Computed values

Formula; Space group; Case; Functional; Remark; Result; measured
cesium nonachlorodibismuthate (Cs3Bi2Cl9); P321, No. 150; (10-11)-oriented surface, 10.8 Å thick; N12-SX; -; calculated direct gap Eg,dir 4.129 eV; bulk Cs3Bi2Cl9 (Pnma): smallest direct gap = 4.42 eV (295 K, continuum onset)
TiHf3S4Se4; Pm, No. 6; two-dimensional crystal, 1 monolayer; r²SCAN+rVV10; -; calculated direct gap Eg,dir 0.600 eV; -
PdCs2S2(100) slab; Cmc21, No. 36; 3.7 Å thick; r²SCAN; -; calculated direct gap Eg,dir 0.732 eV; -
Sn2SrRb2Se4(010) slab; C2/m, No. 12; 8.4 Å thick; HSE06; -; calculated direct gap Eg,dir 1.877 eV; -
Si4CGe3(100) slab; I-42m, No. 121; 13.1 Å thick; HSE12s+SOC; -; calculated direct gap Eg,dir 0.394 eV; -
CuKTe; P63/mmc, No. 194; -; LDA; -; calculated direct gap Eg,dir 0.628 eV; -
AuAsTe(010) slab; Pnma, No. 62; 9.0 Å thick; HSE06; -; calculated direct gap Eg,dir 0.196 eV; -
Ga4HgAs4S(11-20) slab; R3m, No. 160; 8.0 Å thick; r²SCAN; -; calculated direct gap Eg,dir 1.628 eV; -
ZnHg2O3(100) slab; Cmc21, No. 36; 15.8 Å thick; EV93; -; calculated direct gap Eg,dir 0.223 eV; -
SnPb4S5; R-3m, No. 166; -; HSE06; -; calculated direct gap Eg,dir 0.446 eV; -
La2SeF2Cl2; R-3m; sheet, 2 layers; HISS; -; "calculated direct gap Eg,dir 4.134 eV; hole conductivity effective mass (directional harmonic mean) 0.586 m₀"; -
rhombohedral bismuth telluride; R-3m, No. 166; -; LDA; -; calculated direct gap Eg,dir 0.346 eV; smallest direct gap = 0.18 eV
LaSeCl(100) slab; Pnma, No. 62; 18.8 Å thick; HISS; -; calculated direct gap Eg,dir 2.436 eV; -
Sn2SSe; Pmc21; sheet, 4 layers; HSE06@PBE; -; calculated direct gap Eg,dir 1.460 eV; -
Ge2AlTaO6; R3, No. 146; -; LDA (VWN); -; calculated direct gap Eg,dir 2.588 eV; -
Ca2CdSb2; Cmc21; (010) surface, 8.6 Å film; HSE12+SOC; -; calculated direct gap Eg,dir 1.092 eV; -
K6AsBi(11-20) slab; P-6m2, No. 187; 11.9 Å thick; HISS; -; calculated direct gap Eg,dir 0.579 eV; -
ZrSnBr6(11-20) slab; R-3, No. 148; 17.1 Å thick; r²SCAN; -; calculated direct gap Eg,dir 1.928 eV; -
HfPtSe3Te; Cm; -; HISS; doubtful; calculated direct gap Eg,dir 0.737 eV; -
Sb6S3Se2Te4; Cm; sheet, 2 layers; HSE06+D3; -; calculated direct gap Eg,dir 0.822 eV; -
TiW2SiC4(11-20) slab; P3m1, No. 156; 8.0 Å thick; HSE06; -; calculated direct gap Eg,dir 0.370 eV; -
PdRb2F6(111) slab; Fm-3m, No. 225; 14.8 Å thick; sX-LDA; -; calculated direct gap Eg,dir 5.245 eV; -
ZnSbI; Cmcm, No. 63; -; r²SCAN+rVV10; -; calculated direct gap Eg,dir 0.750 eV; -
lead telluride (PbTe); P63/mmc, No. 194; (11-20)-oriented surface, 11.2 Å thick; HISS; -; calculated direct gap Eg,dir 0.363 eV; bulk PbTe (rocksalt, Fm-3m): smallest direct gap = 0.32 eV (300 K)